We ran LAK on Zr3CN [No. 161] ((0001) biaxial strain, ε = +3.6%) and found that its V/N is 16.2 Å³/atom.
We ran MACE-MPA-0 (machine-learned potential) on Ta3WC4 [P2/m] and found that its V/N is 11.0 Å³/atom.
We ran GFN1-xTB (tight binding) on ordered Mo0.25W0.75S2 [No. 44] ((010) biaxial strain, ε = -1%) and found that its V/N is 16.9 Å³/atom.
We ran GGA-PBEsol on SnGe2Si3N8 [Pm] (-2.4% biaxial strain in the (001) plane) and found that its V/N is 11.5 Å³/atom.
We ran WC on CsCl-type TlI [Pm-3m] and found that its V/N is 34.8 Å³/atom. As measured, it has a volume of 36.99 Å³/atom (diffraction).
When NbZrN2 [No. 74] is calculated with PET-OMat-S (machine-learned potential), the V/N is 11.6 Å³/atom.
We ran GGA-PBE on TiSiO4 [C2] (+1% biaxial strain in the (001) plane) and found that its V/N is 21.3 Å³/atom.
When AlNbRu6 [P4/mmm] is calculated with r²SCAN, the V/N is 14.1 Å³/atom.
When Ag3CsO2 [No. 164] ((0001) biaxial strain, ε = -1.6%) is calculated with GGA-PBE, the V/N is 27.2 Å³/atom.
When AuLuGe [No. 186] (uniaxial strain ε = +1.5% along [11-20]) is calculated with GGA-PBE, the V/N is 20.6 Å³/atom. In experiments on unstrained AuLuGe (P63mc), the volume is 19.68 Å³/atom (diffraction).
We ran GGA-PBE on half-Heusler TiPtGe [F-43m] (+2.4% uniaxial strain along [001]) and found that its V/N is 18.0 Å³/atom.
When ordered Sn0.5Ge0.5O2 [No. 65] (pressurized to 2.5 GPa) is calculated with GGA-PBEsol, the V/N is 10.7 Å³/atom.
When PbRbCsBrI5 [No. 44] is calculated with PET-OMAD-S (machine-learned potential), the V/N is 42.0 Å³/atom.
When NbO2 [C2/m] (-1.2% biaxial strain in the (100) plane) is calculated with WC, the V/N is 13.3 Å³/atom. Experimentally, unstrained NbO2 (I41/a) has a volume of 11.59 Å³/atom (diffraction).
When delafossite CuInO2 [R-3m] (-1% uniaxial strain along [0001]) is calculated with PET-OMat-S+D3(BJ) (machine-learned potential), the V/N is 13.9 Å³/atom. Measurements on unstrained CuInO2 (R-3m) find a volume of 13.60 Å³/atom (diffraction).
We ran rVV10 on BaI2 [No. 166] and found that its V/N is 49.8 Å³/atom. When BaI2 (Pnma) is measured, the volume is 42.18 Å³/atom (diffraction).
When Cd3ZnS2Se2 [Pm] (-1.2% biaxial strain in the (001) plane) is calculated with Stillinger-Weber (force field), the V/N is 24.5 Å³/atom.
When ordered Mo5Ge1.5Si1.5 [No. 42] (uniaxial strain ε = -1.2% along [100]) is calculated with GGA-PBE, the V/N is 14.8 Å³/atom.
When ordered PbHf0.5Zr0.5O3 [No. 123] (pressurized to 4 GPa) is calculated with LDA, the V/N is 13.5 Å³/atom.
We ran GGA-PBEsol on PbCl2 [No. 136] and found that its V/N is 32.7 Å³/atom. Experiment gives PbCl2 (Pnma) a volume of 25.91 Å³/atom (diffraction).
When TiSnPb2O6 [No. 225] (pressurized to 3 GPa) is calculated with GGA-PBEsol, the V/N is 12.6 Å³/atom.
We ran MACE-MPA-0 (machine-learned potential) on Hf2ZrPb3O9 [No. 123] and found that its V/N is 14.5 Å³/atom.
We ran GFN1-xTB (tight binding) on AlB5N6 [No. 38] (remark: doubtful: it relaxed to a cell whose proportions differ from the given one's by over 8%) and found that its V/N is 11.0 Å³/atom.
When Si2GeSn [R3m] (-1% uniaxial strain along [0001]) is calculated with GGA-PBEsol, the V/N is 24.2 Å³/atom.